DFT results

At the SCAN level, monoclinic TiO (C2/m, #12) shows an average DOS within approximately ±0.2 eV of the Fermi level of 0.239 states/eV per atom.
According to MACE-MPA-0 (machine-learned potential), HfTiNb2N4 (P2/m) has a formation energy from the elements of -1.39 eV atom⁻¹.
At the PBEsol0 level, monoclinic Ga$_2$AlBAs$_4$ (Pm, #6) (+1.5% uniaxial strain along [100], other dimensions held) shows a calculated E$_{gap}$ of 1.79 eV.
At the MACE-MPA-0 (machine-learned potential) level, CuPt-ordered InGaAs$_2$ (+1% biaxial strain in the (0001) plane) shows a volume per atom of 27.2 Å^3/atom.
At the PBE+D3(BJ) level, hexagonal Ti$_3$MoS$_8$ (P$\bar{6}$m2, #187) (+1.6% uniaxial strain along [11-20]) shows a calculated E$_{gap}$ of 0.00 eV.
According to PET-OMat-S (machine-learned potential), rhombohedral ScBi$_2$FeO$_6$ (R3, #146) (-1.5% uniaxial strain along [0001]) (remark: not the ground state) has a volume per atom of 13.3 Å^3/atom.
According to GGA-PBE, rhombohedral ZnNiTi$_2$O$_6$ (R3, #146) has a volume per atom of 10.4 Å^3/atom.
According to vdW-DF-cx, Ag2BiO3 (Pc) (+3.38% shear strain between [100] and [010]) has a calculated E$_{gap}$ of 0.75 eV. Experimentally, unstrained Ag2BiO3 (orthorhombic Pnn2) has a band gap of 1.25 eV (ceramic, spectroscopic ellipsometry).
According to DFT-LDA, wurtzite CdSe (P6$_3$mc, #186) has a calculated minimum direct band gap of 0.433 eV. When it is measured, the band gap is 1.7 eV (hexagonal).
According to GGA-PBE, rhombohedral Ta$_4$Nb$_3$C$_7$ (R$\bar{3}$m, #166) has a formation energy from the elements of -0.64 eV atom⁻¹.
At the DFT-LDA level, monoclinic In$_5$AlN$_6$ (Cm, #8) (+1.5% uniaxial strain along [100]) shows an elastic strain energy of 1.615 meV atom⁻¹ and a uniaxial stress σ (positive in tension) of 2.418 GPa.
At the revPBE level, orthorhombic MnFe$_2$ (Cmmm, #65) (+1% biaxial strain in the (001) plane) shows an average DOS within approximately ±0.2 eV of the Fermi level of 1.082 states/eV per atom, a spin polarisation near the Fermi level of 53.40 % and a largest local spin magnetic moment μ$_{spin}$ of 2.353 μB.
According to rev-vdW-DF2, trigonal W$_2$Hf$_2$SeTe$_7$ (P3m1, #156) has a calculated E$_{gap}$ of 0.00 eV.
According to rev-vdW-DF2, orthorhombic WMo$_3$Te$_8$ (Pmm2, #25) (-1.6% biaxial strain in the (010) plane) has a calculated E$_{gap}$ of 0.70 eV.
According to GGA-PBEsol, orthorhombic Ta$_5$Nb (Pmm2, #25) has a formation energy from the elements of 0.23 eV atom⁻¹.
At the r²SCAN level, an atomically thin sheet of SnPtSe$_4$ shows a CBM depth below vacuum of 4.76 eV.
According to GGA-PBEsol, orthorhombic Ru$_5$Pt (Pmmn, #59) (+1.5% biaxial strain in the (001) plane) has an average DOS within approximately ±0.4 eV of the Fermi level of 0.965 states/eV per atom, an elastic strain energy of 12.21 meV atom⁻¹ and a mean in-plane stress (negative in compression) of 9.553 GPa.
At the GGA-PBEsol level, BaBiS2Br (I4mm) shows an average DOS within approximately ±0.2 eV of the Fermi level of 0.231 states/eV per atom.
According to AM05, trigonal NiAl$_2$ (P$\bar{3}$m1, #164) (+1% biaxial strain in the (0001) plane) has an average DOS within approximately ±0.2 eV of the Fermi level of 0.427 states/eV per atom.
At the r²SCAN level, ThPt2Si2 (P4/nmm) (-3% biaxial strain in the (001) plane, other dimensions held) shows an average DOS within approximately ±0.2 eV of the Fermi level of 0.304 states/eV per atom, an elastic strain energy of 42.63 meV atom⁻¹ and a mean in-plane stress (negative in compression) of -13.67 GPa.
At the GGA-PBEsol level, VMnFe4 (P63mc) (on the lattice of TaMnFe4) (remark: doubtful) shows an average DOS within approximately ±0.4 eV of the Fermi level of 1.314 states/eV per atom, a spin polarisation near the Fermi level of -9.91 % and a largest local spin magnetic moment μ$_{spin}$ of 3.145 μB.
According to GGA-PBE, TaNbV2O10 (Pm) has a calculated minimum direct band gap of 1.791 eV.
According to TPSS, tetragonal HfVO$_4$ (P$\bar{4}$m2, #115) has a calculated E$_{gap}$ of 0.00 eV.
At the GGA-PBE level, tetragonal Be$_3$MnCoZn$_3$ (P$\bar{4}$m2, #115) shows a net spin moment of 0.26 μB per atom.
According to PET-MAD-S 1.6 (machine-learned potential), SnGeSi (Pm) has a formation energy from the elements of 0.09 eV atom⁻¹.
At the GW (G₀W₀@PBE) level, NaCl-type LiBr (at 20 GPa) shows a calculated E$_{gap}$ of 7.73 eV. Experimentally, LiBr (rock salt, Fm-3m) at ambient pressure has a band gap of 7.6 eV (mostly low-temperature values).
At the GGA-PBEsol level, cubic TaGe (F$\bar{4}$3m, #216) shows a N(E$_F$) of 0.828 states/eV per atom and a mean Fermi velocity ⟨v$_F$⟩ of 3.881 10⁵ m/s.
At the PBE+D3(BJ) level, hexagonal WVSe$_4$ (P$\bar{6}$m2, #187) shows a formation energy from the elements of -0.62 eV atom⁻¹.
At the PBE+U level, orthorhombic NaCoPbO$_4$ (Cmcm, #63) shows an a of 6.012 Å, a cell parameter along the b axis of 9.071 Å and a cell length c of 7.196 Å.
At the PBE0@PBE level, tetragonal NbAsO$_5$ (P4/nmm, #129) shows a calculated minimum direct band gap of 6.001 eV.
According to PET-MAD-S 1.6 (machine-learned potential), hexagonal MgScPtSi (P6$_3$mc, #186) (-3% uniaxial strain along [1-100]) has a volume per atom of 17.3 Å^3/atom.
At the HSE06@PBE level, monoclinic TaSbS$_5$ (Pm, #6) shows a calculated E$_{gap}$ of 1.31 eV.